DFT results

r²SCAN gives Fe3CuAl4 (space group P4/mmm) a shear modulus of 83 GPa and a Young's modulus of 205 GPa.
r2SCAN+rVV10 predicts that magnesium telluromolybdate (space group P21212, #18) has a volume of 12.9 Å³ per atom. In the lab, it shows a volume of 13.12 Å³/atom (296 K, diffraction).
r2SCAN+rVV10 gives Rb4Hf11Te24 (space group P-31m) a volume of 39.1 Å³ per atom.
r2SCAN+rVV10 gives GaAl4N5 (space group P21, #4) a formation energy of -1.48 eV per atom.
r2SCAN+rVV10 gives BaIn2P2 (space group P63/mmc, #194) a formation energy of -0.76 eV per atom.
r2SCAN+rVV10 gives schiavinatoite (NbBO4) a volume of 8.8 Å³ per atom. As measured, it has a volume of 8.81 Å³/atom (diffraction).
r2SCAN+rVV10 gives CdZn3Sn4N8 (space group P1, #1) a volume of 13.9 Å³ per atom.
r²SCAN predicts that the (112) surface plane of Be2GaPN4 (space group I-42m, #121) (remark: may be polar) has a surface energy of 2.66 J/m².
r²SCAN gives MnW6O12 (space group R-3) (remark: the magnetic order is undecided) a net magnetic moment of 0.26 μB per atom.
r2SCAN+U predicts that nickel gallate (space group P21/m, #11) has a density of 6.12 g/cm³ and an energy above competing phases of 49 meV/atom.
r²SCAN gives La2ZrV2N6 (space group Ccce) a formation energy of -1.52 eV per atom.
r²SCAN gives monoclinic yttrium borate a theoretical least direct gap of 5.99 eV.
r²SCAN predicts that La4Si3O12 (space group I-43d, #220) has a volume of 14.5 Å³ per atom.
r2SCAN+rVV10 predicts that Cs2InAsTe (space group Pbcm, #57) has a net magnetic moment of 0.00 μB per atom.
GGA-PBEsol gives the (110) surface plane of Ti7Ni3Pt6N3 (space group Pm-3m, #221) (no spin) a work function of 4.31 eV.
r²SCAN predicts that Nb3Co3CuInSn2 (space group Imm2, #44) has a shear modulus of 72 GPa and a Young's modulus of 189 GPa.
r²SCAN gives LiGdMg10Se12 (space group P3m1) a formation energy of -1.36 eV per atom.
r²SCAN gives Mn7Si2B6 (space group I-4m2, #119) a volume of 8.9 Å³ per atom.
HSE predicts that K2TiS3 (space group C2/c, #15) has a theoretical least direct gap of 2.13 eV.
the study of doping limits (r2SCAN, against HSE06's band edges) predicts that Zn7BeTeSe7 (space group P1, #1) has a n-type doping limit below the conduction-band bottom of 0.15 eV and a p-type doping limit above the valence-band top of -0.33 eV.
r²SCAN gives CoTi2S4 (space group P-3m1, #164) a formation energy of -1.28 eV per atom.
r²SCAN predicts that aluminum arsenate (space group P21/c, #14) has a net magnetic moment of 0.00 μB per atom.
r²SCAN gives the (01-1) surface plane of Os4ZnAl6Si (space group P1, #1) (remark: may be polar) a surface energy of 2.15 J/m².
r²SCAN gives Sn9As6OS2 (space group P31m, #157) a density of 6.19 g/cm³, an energy above competing phases of 147 meV/atom, a cohesive energy of 3.24 eV/atom and a states at Fermi level of 0.34 per eV per atom.